crystal, symmetry, case, method, result, experimental value
ScInAlN₃, P3m1, -, GGA-PBE, elastic stiffness constant C13 84.89 GPa; elastic stiffness constant C33 416.2 GPa; elastic stiffness constant C44 102.5 GPa; Poisson's ratio (Hill) 0.253; longitudinal sound velocity v_l (polycrystalline) 7.814 km/s; transverse sound velocity v_t of the polycrystalline aggregate 4.496 km/s, -
Al₂GaP₂As, I-4m2, -, GGA-PBEsol, elastic stiffness constant C13 60.08 GPa; elastic stiffness constant C33 123.4 GPa; elastic stiffness constant C44 57.99 GPa; Poisson's ratio (Hill) 0.264; empirically estimated Vickers hardness 6.843 GPa; longitudinal sound velocity v_l (polycrystalline) 6.436 km/s, -
HfVB₂, P4/mmm, -, r²SCAN, elastic stiffness constant C13 67.54 GPa; elastic stiffness constant C33 450.5 GPa; elastic stiffness constant C44 89.88 GPa; Poisson's ratio (Hill) 0.243; longitudinal sound velocity v_l (polycrystalline) 6.329 km/s; transverse sound velocity v_t of the polycrystalline aggregate 3.686 km/s, -
NiRhAl2, P4/mmm, -, DFT-LDA, elastic stiffness constant C13 175.0 GPa; elastic stiffness constant C33 272.3 GPa; elastic stiffness constant C44 134.8 GPa; Poisson's ratio (Hill) 0.301; longitudinal sound velocity v_l (polycrystalline) 6.761 km/s; transverse sound velocity v_t of the polycrystalline aggregate 3.609 km/s, -
layered alpha-lithium aluminium oxide, -, -, GGA-PBEsol, elastic stiffness constant C13 30.71 GPa; elastic stiffness constant C33 256.0 GPa; elastic stiffness constant C44 65.11 GPa; Poisson's ratio (Hill) 0.208; longitudinal sound velocity v_l (polycrystalline) 9.254 km/s; transverse sound velocity v_t of the polycrystalline aggregate 5.622 km/s, -
TiWN, P3m1, -, GGA-PBEsol, "elastic stiffness constant C13 191.7 GPa; elastic stiffness constant C33 467.8 GPa; elastic stiffness constant C44 126.5 GPa; orientationally averaged unscreened plasma frequency 5.437 eV; bare in-plane plasma frequency ω_p,ab 5.294 eV; Drude plasma energy ħω_p along the c axis 5.711 eV", -
In₂AlP₃, I-4m2, -, GGA-PBEsol, elastic stiffness constant C13 57.31 GPa; elastic stiffness constant C33 101.9 GPa; elastic stiffness constant C44 47.16 GPa; Poisson's ratio (Hill) 0.289; empirically estimated Vickers hardness 5.422 GPa; longitudinal sound velocity v_l (polycrystalline) 5.433 km/s, -
B2NP, P-4m2, -, GGA-PBEsol, elastic stiffness constant C13 125.1 GPa; elastic stiffness constant C33 477.2 GPa; elastic stiffness constant C44 239.8 GPa; Poisson's ratio (Hill) 0.155; empirically estimated Vickers hardness 32.05 GPa; longitudinal sound velocity v_l (polycrystalline) 12.66 km/s, -
MgZnSe₂, R3m, -, GGA-PBEsol, elastic stiffness constant C13 35.94 GPa; elastic stiffness constant C33 97.31 GPa; elastic stiffness constant C44 15.92 GPa; Poisson's ratio (Hill) 0.339; longitudinal sound velocity v_l (polycrystalline) 4.395 km/s; transverse sound velocity v_t of the polycrystalline aggregate 2.168 km/s, -
Cd₃ZnS₄, P-4m2, -, GGA-PBEsol, elastic stiffness constant C13 57.99 GPa; elastic stiffness constant C33 83.18 GPa; elastic stiffness constant C44 28.71 GPa; Poisson's ratio (Hill) 0.360; longitudinal sound velocity v_l (polycrystalline) 4.421 km/s; transverse sound velocity v_t of the polycrystalline aggregate 2.069 km/s, -
TiNbN2, P-6m2, -, r²SCAN, "elastic stiffness constant C13 109.8 GPa; elastic stiffness constant C33 788.9 GPa; elastic stiffness constant C44 135.4 GPa; orientationally averaged unscreened plasma frequency 3.342 eV; bare in-plane plasma frequency ω_p,ab 3.687 eV; Drude plasma energy ħω_p along the c axis 2.514 eV", "Ti0.5Nb0.5N (alloy, Fm-3m): plasma energy = 8.67 eV (film, ellipsometry), plasma energy = 8.57 eV (film, ellipsometry)"
MgZnO₂, P-6m2, (0001)-plane biaxial strain: -3%, GGA-PBEsol, elastic stiffness constant C13 101.2 GPa; elastic stiffness constant C33 187.8 GPa; elastic stiffness constant C44 77.82 GPa; total energy per atom referenced to zero strain 18.44 meV atom⁻¹; average in-plane stress (σ_xx + σ_yy)/2 (tensile > 0) -8.934 GPa; Poisson's ratio (Hill) 0.366, -